DFT results

ZnSnO2 (I4mm) by LDA => average volume per atom 15 Å3/atom
W2MoO9 (P-3m1), (0001) in-plane biaxial strain of +2% by PET-OMat-S (machine-learned potential) => average volume per atom 14 Å3/atom
Fe2O3 (R-3c), (10-10) in-plane biaxial strain of +0.5% by MACE-MPA-0 (machine-learned potential) => average volume per atom 11 Å3/atom [experiment: unstrained Fe2O3 (C2/c): volume 10.07 Å³/atom (293 K, diffraction)]
LiSbSe2 (Cm) by PET-MAD-S 1.6 (machine-learned potential) => average volume per atom 24 Å3/atom
SrPbTi2O6 (P4/mmm) by PET-MAD-S 1.6 (machine-learned potential) => average volume per atom 12 Å3/atom
Pb5C4Ge (P3m1), pressure: 1 GPa by CHGNet 0.3.0 (machine-learned potential) (remark: doubtful: it relaxed to a cell whose proportions differ from the given one's by over 8%) => average volume per atom 21 Å3/atom
WTi3Si4 (Pmm2), (010) in-plane biaxial strain of -1% by PET-OMAD-S (machine-learned potential) => average volume per atom 14 Å3/atom
In2NP (P-4m2) by MACE-MPA-0 (machine-learned potential) => average volume per atom 20 Å3/atom
ordered Ga2Sb0.5P1.5As (Cm), (001) in-plane biaxial strain of -1% by GFN1-xTB (tight binding) => average volume per atom 24 Å3/atom
LiBiO3 (R-3c) by PBEsol => average volume per atom 12 Å3/atom
ordered Si0.5Ge0.5 (P2_1) by PET-OMat-S (machine-learned potential) => average volume per atom 22 Å3/atom
PdCoOS (R3m) by LAK => average volume per atom 14 Å3/atom
GeBi4Te7 (P-3m1) by r²SCAN+rVV10 => average volume per atom 33 Å3/atom
ordered Ga0.125Al0.875 (Cmmm), ε_[010] = -2%, uniaxial by PBEsol => average volume per atom 16 Å3/atom
ordered CdS0.25Se0.5Te0.25 (P3m1), P3m1 chemical order, 10% hetero-pairs by PBEsol => average volume per atom 29 Å3/atom
PdNi3Ag2Sn2 (Pm), (010) in-plane biaxial strain of +1.5% by PBE => average volume per atom 16 Å3/atom
ordered Hf0.5Zr0.5O2 (Pc) by SevenNet-l3i5 (machine-learned potential) => average volume per atom 12 Å3/atom
Ac2ZnPb (Fm-3m) by PBEsol => average volume per atom 32 Å3/atom
rocksalt BaS (Fm-3m) by PET-OMat-S (machine-learned potential) => average volume per atom 34 Å3/atom [experiment: volume 32.58 Å³/atom (diffraction)]
ZrSnSSe3 (P3m1), (0001) in-plane biaxial strain of +1.2% by rev-vdW-DF2 => average volume per atom 26 Å3/atom
Ag5CuSn2 (Pm), -3% uniaxial strain along [100] by SevenNet-0 (machine-learned potential) => average volume per atom 19 Å3/atom
Ba2TiSnO6 (P4/mmm) by PET-OMAD-S (machine-learned potential) => average volume per atom 13 Å3/atom
cubic MoF6 (Im-3m) by rev-vdW-DF2 => average volume per atom 19 Å3/atom [experiment: MoF6 (Pnma): volume 14.16 Å³/atom (diffraction)]
Fe5Co2Ni3 (P2/m), ε_[010] = +1%, uniaxial by PBEsol => average volume per atom 11 Å3/atom
Fe2Ir3B (P4_332) by PBE => average volume per atom 13 Å3/atom
GeSi2 (I-4m2), (001) in-plane biaxial strain of +1% by PBEsol => average volume per atom 21 Å3/atom
RhCo2 (P-6m2), ε_[0001] = +2%, uniaxial by MACE-MPA-0 (machine-learned potential) => average volume per atom 12 Å3/atom
1T-PtSe2 (P-3m1), (0001) in-plane biaxial strain of -1.5% by PBE+D3(BJ) => average volume per atom 20 Å3/atom [experiment: unstrained PtSe2 (P-3m1): volume 20.18 Å³/atom (diffraction)]
Ta2Al3C4 (P63/mmc), -1% uniaxial strain along [1-100] by r²SCAN => average volume per atom 11 Å3/atom
B2NAs (P3m1), at 2 GPa by LDA => average volume per atom 10 Å3/atom
Cd3B2Pb3C2 (P-6m2), pressure: 8 GPa by PET-OMAD-S (machine-learned potential) => average volume per atom 17 Å3/atom
Sn6SiO8 (P6_3mc), (0001) in-plane biaxial strain of -0.8% by SevenNet-l3i5 (machine-learned potential) => average volume per atom 19 Å3/atom [experiment: unstrained Sn6SiO8 (P63mc): volume 18.77 Å³/atom (diffraction)]